First-principles data

vacancy-ordered double perovskite Cs2TeCl6 (Fm-3m, No. 225), at 2 GPa
functional: DFT (LDA)
calculated band gap: 2.27 eV
observed: Cs2TeCl6 (Fm-3m) at ambient pressure: optical gap 2.51 eV (powder, optical absorption edge)

ZnAl2P2I2 (C2, No. 5), C2 order with 50% unlike pairs
functional: DFT-HSE06
calculated band gap: 1.75 eV